DFT results

[HSE06 hybrid DFT] indium vanadium oxide (InVO3) in Pmmn, no. 59: theoretical minimum direct band gap = 2.59 eV
[a test of r2SCAN+rVV10's magnetic order (no splitting calculated)] TlCu(SO4)(OH) in P2_1/m, no. 11: mean AM spin splitting at the HSE06 level = 0.000 eV
[r2SCAN+D4] montroydite (mercury oxide) in Pnma, no. 62: density = 10.99 g/cc, ΔE vs. competing phases = -409 meV atom⁻¹ [observed: density = 11.3 g/cm³]
[r2SCAN+rVV10] Rb2AgInCl6 double perovskite in Fm-3m: theoretical electronic band gap = 1.51 eV
[r2SCAN+rVV10] calcium tin bromide (Ca2SnBr6) in P-3m1, no. 164: density = 3.83 g/cc, ΔE vs. competing phases = 15 meV atom⁻¹, cohesive energy of the solid = 3.66 eV atom⁻¹
[r2SCAN+U+rVV10] MnB2O4 in I-4, no. 82: max. atomic moment = 4.17 μ_B, magnetisation μ0M = 0.00 T, min(E_non-FM) − EFM = -15 meV per magnetic atom
[r2SCAN+rVV10] C8P4S3 in Cm, no. 8: mean atomic volume = 18.6 Å3/atom
[GGA-PBE] cubic sodium selenoantimonate: total magnetic moment per atom = 0.00 μB per atom
[r2SCAN meta-GGA] intermetallic LiZrSn in P6_3/mmc, no. 194: density = 6.15 g/cc, ΔE vs. competing phases = 26 meV atom⁻¹, cohesive energy of the solid = 4.03 eV atom⁻¹, electronic DOS g(EF) = 0.38 per eV per atom
[HSE06 hybrid DFT] Li2FeO3 in Fdd2: max. atomic moment = 3.99 μ_B, magnetisation μ0M = 0.23 T, min(E_non-FM) − EFM = -8 meV per magnetic atom
[GGA-PBE] La2Sb in I4/mmm: density = 6.72 g/cc, ΔE vs. competing phases = -9 meV atom⁻¹, cohesive energy of the solid = 4.63 eV atom⁻¹, electronic DOS g(EF) = 1.47 per eV per atom [observed: density = 6.87 g/cm³ (298 K, X-ray density)]
[r2SCAN+rVV10] rubidium hexafluororuthenate(V) in R-3, no. 148: current spin polarization along the optimal direction = 0.0 %, maximum altermagnetic spin splitting = 0.00 eV, average altermagnetic spin splitting = 0.000 eV
[r2SCAN+rVV10] Ta2Te in P4/nmm: IP of the freestanding monolayer = 3.79 eV, vacuum potential step across an isolated monolayer = 0.00 eV, theoretical ΔEg (free-standing 1L − bulk) = 0.00 eV, areal magnetization of an isolated monolayer = 0 μB per nm², energy of exfoliation = 32.3 meV/Å²
[GGA-PBE] intermetallic Cr8NiZn in P4mm, no. 99: bulk modulus B = 160 GPa
[r2SCAN meta-GGA] calcium platinum gold nitride (Ca4PtAuN2) in Amm2, no. 38: formation energy = -0.84 eV atom⁻¹
[r2SCAN meta-GGA] intermetallic Hf3Pd4 in R-3, no. 148: density = 12.95 g/cc, ΔE vs. competing phases = 16 meV atom⁻¹, cohesive energy of the solid = 5.80 eV atom⁻¹, electronic DOS g(EF) = 0.54 per eV per atom
[r2SCAN+U] silver copper manganese oxide (Ag3Cu3Mn2O10) in P-1, no. 2: ΔE vs. competing phases = 30 meV atom⁻¹, electronic DOS g(EF) = 0.01 per eV per atom
[r2SCAN meta-GGA] nickel vanadium sulfide (NiV3S6) in C2/m, no. 12: density = 4.01 g/cc, ΔE vs. competing phases = 41 meV atom⁻¹, cohesive energy of the solid = 4.64 eV atom⁻¹, electronic DOS g(EF) = 0.35 per eV per atom
[r2SCAN meta-GGA] ferroelectric perovskite cadmium titanium oxide in Pna2_1, no. 33: mean atomic volume = 11.0 Å3/atom [observed: volume = 11.03 Å³/atom (diffraction)]
[r2SCAN meta-GGA] K3HS2O8 in C2/c, no. 15: formation energy = -1.86 eV atom⁻¹
[r2SCAN meta-GGA] barium beryllium zinc arsenide (BaBeZnAs2) in P4/nmm, no. 129: total magnetic moment per atom = 0.00 μB per atom
[HSEsol] RbTaSe3 in Cmc21: formation energy = -1.08 eV atom⁻¹
[G₀W₀@r2SCAN] barium nickel fluoride (BaNi2F6) in Fm-3m, no. 225, start: r²SCAN: G0W0 quasiparticle band gap (r2SCAN starting point) = 6.67 eV, minimum direct quasiparticle gap within a single spin channel (G_0W_0, r²SCAN starting point) = 6.68 eV, CBM exchange splitting ΔEex (G₀W₀/r²SCAN) = 0.00 eV, energy separation between the spin-up and spin-down valence band maxima in single-shot GW starting from r2SCAN = 0.00 eV
[r2SCAN meta-GGA] lutetium tantalate in P2_12_12, no. 18: density = 9.24 g/cc, cohesive energy of the solid = 7.33 eV atom⁻¹ [observed: LuTaO4 (phase not stated): density = 9.75 g/cm³]